Measurements on AlTi4N3 (P63/mmc) find a volume of 11.33 Å³/atom (diffraction). We ran GFN1-xTB (tight binding) on AlTi4N3 MAX phase and found that its V/N is 10 Å^3/atom.
We ran WC on Zr6CuSn [Pm-3] and found that its V/N is 20 Å^3/atom.
When silicon tetrabromide [C2/c, #15] is calculated with r2SCAN+rVV10, the computed energy band gap is 4.7 eV.
When CdMg5 [Amm2, #38] is calculated with HSE06, the computed energy band gap is 0.0 eV.